Simulation summary

PBE+D3(BJ) gives MoSTe (space group #160) a ΔE_f of -0.60 eV per atom.

MACE-MPA-0 (machine-learned potential) gives GeO2 (space group I-4m2) a ΔE_f of -1.79 eV per atom. When GeO2 (phase not stated) is measured, the formation enthalpy is -538 kJ/mol (298 K).

PET-OMAD-S (machine-learned potential) gives TaVC₂ (space group #187) a C44 of 109.5 GPa, a Hill-averaged Poisson ratio of 0.298, a longitudinal sound speed in the polycrystalline material of 6.883 km s⁻¹, a v_t (polycrystal) of 3.693 km s⁻¹ and a Debye temperature Θ_D from the average sound velocity of 573.5 K.

GGA-PBEsol gives Pb2ZrRuO6 (space group P4/mmm) a volume per atom of 13.2 Å3/atom.

GGA-PBEsol gives Ru₂FeV (space group #225) a volume per atom of 12.9 Å3/atom.

GGA-PBE gives V₂Se₈I (space group #97) (under uniaxial strain of +1.5% in the [110] direction) a volume per atom of 27.4 Å3/atom.

GGA-PBEsol gives CuIn2AsS2 (space group I-4m2) (on the lattice of CuIn2SbS2) an average nearest-neighbor distance of 2.492 Å and an average of the 4 shortest interatomic distances from the As site of 2.644 Å.

MACE-MPA-0 (machine-learned potential) predicts that ZrHf3O8 (space group Cmmm) has a Voigt–Reuss–Hill shear modulus of 98.80 GPa, a VRH Young's modulus of 255.6 GPa, a Hill-averaged Poisson ratio of 0.293, a longitudinal sound speed in the polycrystalline material of 6.456 km s⁻¹, a v_t (polycrystal) of 3.492 km s⁻¹ and a Debye temperature Θ_D from the average sound velocity of 494.8 K.

HSE predicts that HfSiC₂ (space group #156) has a calculated smallest valence-to-conduction band gap at the same k-point of 1.647 eV.

GGA-PBE predicts that SbPbBiO₆ (space group #149) has a K_0 of 78 GPa.

GGA-PBEsol gives HfNb₂WN₂ (space group #99) a ΔE_f of -0.73 eV per atom.

MACE-MPA-0 (machine-learned potential) gives YGaAl₂N₄ (space group #8) a Voigt–Reuss–Hill shear modulus of 55.79 GPa, a VRH Young's modulus of 148.8 GPa, a Hill-averaged Poisson ratio of 0.334, a longitudinal sound speed in the polycrystalline material of 7.158 km s⁻¹, a v_t (polycrystal) of 3.574 km s⁻¹ and a Debye temperature Θ_D from the average sound velocity of 510.8 K.

GGA-PBEsol predicts that Zn₂SnSiO₆ (space group #146) has a calculated band gap of 2.30 eV.

MACE-MPA-0+D3(BJ) (machine-learned potential) predicts that trigonal elemental selenium (ε_biax = -2.4% in the (0001) plane) (remark: doubtful: it relaxed to a cell whose proportions differ from the given one's by over 8%) has an E(ε) − E(0) of 2.377 meV per atom and a mean biaxial stress (tension positive) of -0.548 GPa.

HSE predicts that a free-standing 2D crystal of arsenic has an electron affinity χ of 3.59 eV.

r²SCAN gives SrCaHfZrO₆ (space group #216) (remark: doubtful) a harmonic average of the effective mass of holes over crystal directions of 1.269 m0.

GW (G₀W₀@PBEsol) gives GaBP₂ (space group #156) (biaxially strained by +1% in the (0001) plane, cell otherwise fixed) a calculated smallest valence-to-conduction band gap at the same k-point of 1.641 eV.

GW (G₀W₀@PBE) gives Li2SiO3 (space group Cmc21) a calculated smallest valence-to-conduction band gap at the same k-point of 8.612 eV.

GGA-PBE predicts that Au₃Sn (space group #187) has a N(E) within ~0.2 eV of E_F of 0.311 states/eV per atom and an average Fermi velocity of 11.49 10⁵ m/s.

GGA-PBEsol predicts that BaSr₃F₈ (space group #166) (ε_biax = -1% in the (0001) plane) has a length of lattice vector a of 4.114 Å, a unit-cell edge length c of 41.04 Å, a theoretical density of 4.573 g/cc, an average nearest-neighbor distance of 2.502 Å, a shortest Sr nearest-neighbour distance of 2.485 Å and a longest center-to-vertex distance in the Sr coordination polyhedron of 2.513 Å.

GGA-PBE gives Ru₆Rh₇Co (space group #156) (ε_biax = +1% in the (0001) plane) a N(E) within ~0.4 eV of E_F of 1.240 states/eV per atom, a spin polarization near the Fermi level of -1.17 %, a highest spin magnetic moment among all atomic sites of 1.538 Bohr magnetons, an E(ε) − E(0) of 4.398 meV per atom and a mean biaxial stress (tension positive) of 5.170 GPa.

GGA-PBE gives TbV₂B₂ (space group #70) a ΔE_f of -0.14 eV per atom.

GGA-PBEsol predicts that AuAg₉In₂ (space group #123) (ε_biax = +1.2% in the (100) plane) (remark: doubtful) has a N(E) within ~0.4 eV of E_F of 0.255 states/eV per atom and an E(ε) − E(0) of 2.048 meV per atom.

r²SCAN predicts that α-cuprous tetrachloroaluminate (strained +3% in shear between [001] and [110]) has an average electron effective mass of 0.41 m0.

GGA-PBEsol predicts that CdMgSSe (space group #156) (ε_biax = +1.5% in the (112̄0) plane) has a calculated smallest valence-to-conduction band gap at the same k-point of 1.139 eV.

GGA-PBE gives Bi₃V₃N₈ (space group #6) a v_t (polycrystal) of 1.885 km s⁻¹ and a Debye temperature Θ_D from the average sound velocity of 244.3 K.

r2SCAN+SOC gives tetragonal BaTiO3 (space group P4mm) (+1% biaxial strain in the (100) plane, other dimensions held) an E(ε) − E(0) of 2.288 meV per atom and a mean biaxial stress (tension positive) of 2.745 GPa.

RPBE gives PdNiS₂ (space group #25) a calculated band gap of 0.00 eV.

vdW-DF-cx gives Mg₂SiGeO₆ (space group #146) a harmonic average of the effective mass of holes over crystal directions of 2.215 m0.

MACE-MPA-0+D3(BJ) (machine-learned potential) gives disodium selenide (space group #194) (under 0.5 GPa pressure) a volume per atom of 21.5 Å3/atom. In experiments on Na2Se (Fm-3m) at ambient pressure, the volume is 26.31 Å³/atom (diffraction).

GGA-PBEsol gives SnGe₃Se₄ (space group #12) (ε_biax = -1% in the (001) plane) an E(ε) − E(0) of 1.991 meV per atom and a mean biaxial stress (tension positive) of -1.348 GPa.

r²SCAN predicts that ilmenite-type magnesium metastannate (under 5 GPa pressure) has a theoretical density of 5.790 g/cc, an average nearest-neighbor distance of 2.021 Å and a shortest distance between tin and a neighbouring atom of 2.018 Å.